Calculated properties

## Hg3Se4Te2Zn3 in P3m1, ε_biax = +3% in the (0001) plane
DFT (r2SCAN) results
ΔE vs. the undeformed cell: 13.07 meV per atom
half-trace of the in-plane stress tensor (compression negative): 2.470 GPa

## AgIn2MnTe4 in I-42m, ε_biax = +1.5% in the (001) plane
DFT (LDA) results
magnetic moment per atom: 0.53 μB/atom

## GaGe2Ru8 in Immm
DFT-PBEsol results
remark: without LO-TO splitting
maximum zone-center phonon frequency (no LO-TO splitting): 271 cm⁻¹

## TaNb4Mo5 in P4/mmm
hybrid DFT (HSE06) results
remark: doubtful: it includes the strain energy of another functional's geometry
heat of formation: -0.16 eV/atom

## CoNi2Ta in P4/mmm
DFT (r2SCAN) results
single-crystal elastic constant C13: 181.2 GPa
single-crystal elastic constant C33: 390.4 GPa
single-crystal elastic constant C44: 149.4 GPa
νH: 0.286
longitudinal wave speed cL in a polycrystal: 5.798 km s⁻¹
speed of sound (shear waves, polycrystal): 3.176 km s⁻¹

## AlCo7NiTa3 in P3m1
DFT (r2SCAN) results
N(E) within ~0.4 eV of EF: 0.989 states/eV per atom
spin polarization near the Fermi level: -20.53 %
largest on-site spin moment: 1.727 μB

## Co2Sc3Zn in P4/mmm, magnetic ordering: ferromagnetic
hybrid DFT (HSE06) results
heat of formation: -0.49 eV/atom

## Ga4HfSc in F-43m
RPA@r2SCAN results
heat of formation: -0.43 eV/atom

## Al4Au4Se7Te in Pm
SevenNet-l3i5 (machine-learned potential) results
V/N: 27.9 Å^3/atom

## NiV3 in Pm-3n, -3% uniaxial deformation along [111], cell otherwise fixed
DFT-PBEsol results
N(E) within ~0.2 eV of EF: 1.427 states/eV per atom
ΔE vs. the undeformed cell: 12.21 meV per atom
axial stress under uniaxial loading (tensile positive): -10.68 GPa

## C10H8N2S2 in P2_1/c, pressure: 4 GPa
HISS results
computed VBM–CBM gap: 3.52 eV

## CuGaP2Se6 in P-31c
r2SCAN+D3(BJ) results
V/N: 22.2 Å^3/atom

## CrO8RbS2 in P-3
DFT-PBEsol results
magnetic moment per atom: 0.25 μB/atom
expt.: saturation moment per atom = 0.25 μB (powder, 1.8 K, magnetisation against field)

## Cu2HgSiTe4 in Pmn2_1
DFT (r2SCAN) results
average electron effective mass: 0.07 mₑ

## Ir3Sc4 in R-3m
SOGGA11 results
V/N: 19.1 Å^3/atom

## Ti6In6P2N in C2/m
SG4 results
N(E) within ~0.4 eV of EF: 0.605 states/eV per atom

## Al2GaP3 in P3m1
DFT-PBEsol results
computed smallest valence-to-conduction band gap at the same k-point: 1.935 eV

## As2In5N3 in C2
PET-OMat-S (machine-learned potential) results
bulk elastic modulus: 81 GPa

## TaNbW2 in Pmmm, +3% biaxial strain in the (001) plane
SevenNet-0 (machine-learned potential) results
V/N: 17.5 Å^3/atom

## BaTaAs2 in P63/mmc
SevenNet-l3i5 (machine-learned potential) results
single-crystal elastic constant C44: 44.27 GPa
νH: 0.326
longitudinal wave speed cL in a polycrystal: 3.636 km s⁻¹
speed of sound (shear waves, polycrystal): 1.848 km s⁻¹
θD^el: 209.5 K

## CoCuNb2 in I4/mmm
DFT-PBEsol results
N(E) within ~0.2 eV of EF: 0.892 states/eV per atom
GH: 47.13 GPa
polycrystalline Young's modulus (Hill): 130.9 GPa
single-crystal elastic constant C11: 227.4 GPa
single-crystal elastic constant C12: 216.3 GPa
single-crystal elastic constant C13: 153.8 GPa

## CsNa3S2 in P-4m2
hybrid DFT (HSE06) results
average electron effective mass: 0.33 mₑ

## MgO5Zn4 in Immm, ε_biax = +1% in the (001) plane
rigid-ion Morse (force field) results
ΔE vs. the undeformed cell: 2.092 meV per atom
half-trace of the in-plane stress tensor (compression negative): 3.617 GPa

## KNaO4Zn3 in Cm
MACE-MPA-0 (machine-learned potential) results
V/N: 14.2 Å^3/atom